Ba2MnB6O12 (R-3): calculated and measured properties

Lattice constant a. Calculations give 7.171 Å with PBE+U. Measurements give 7.11 Å (diffraction).

Lattice constant c. Calculations give 17.39 Å with PBE+U. Measurements give 16.949 Å (diffraction).

Volume. Calculations give 11.75 Å³/atom with r²SCAN, 12.29 Å³/atom with PBE+U and 11.78 Å³/atom with r²SCAN+U. In the lab it is 11.78 Å³/atom (diffraction).